Calculated properties

| formula | space group | case | expt. | method | remark | result |
|---|---|---|---|---|---|---|
| half-Heusler IrMnSb | F-43m | neutral Ir-on-Mn antisite, 24-atom cell | - | PBEsol | - | density of states within about 0.4 eV of the Fermi energy 0.490 states/eV per atom; spin polarization around the Fermi energy 41.19 %; net spin magnetization integrated over the cell 24.56 Bohr magnetons; maximum site-projected spin moment 3.417 Bohr magnetons |
| Pd3CuSn4 | No. 164 | (10-10) surface, slab thickness = 10.7 Å | - | PBE | - | density of states within about 0.2 eV of the Fermi energy 0.407 states/eV per atom |
| GeSb2Se4 | No. 160 | ultrathin sheet, 2L | - | optB88-vdW | - | cleaving energy 0.44 J m-2 |
| tetragonal WO3 | No. 129 | - | a = 5.25, c = 3.915 Å (α (tetragonal), phase stable 720 to 900 C); WO3 (P21/c): density 7.16 g/cm³ (crystalline, approximate) | PBEsol | - | length of lattice vector a 5.338 Å; cell length c 3.913 Å; density 6.905 g/cc; average nearest-neighbor distance 1.837 Å; mean nearest-neighbour (NN) distance of tungsten for a coordination number of 6 1.920 Å |
| CaTi2O5 | No. 59 | (0 1 0) surface, slab thickness = 17.6 Å | - | PBE | - | ionization energy 6.68 eV |
| Ni2Pt4Ge3 | No. 38 | - | - | PBE | - | volume per atom 14.9 A^3/atom |
| Co4GeSi3 | No. 146 | neutral vacant Co site (next to 6 Co, 1 Ge and 6 Si), 32-atom cell, μ_i = μ_i(pure element) | - | PBEsol | doubtful: it includes the strain energy of another functional's geometry | E_f 1.59 eV |
| KInTe2 | No. 140 | - | volume 33.53 Å³/atom (diffraction) | PBE | - | volume per atom 35.9 A^3/atom |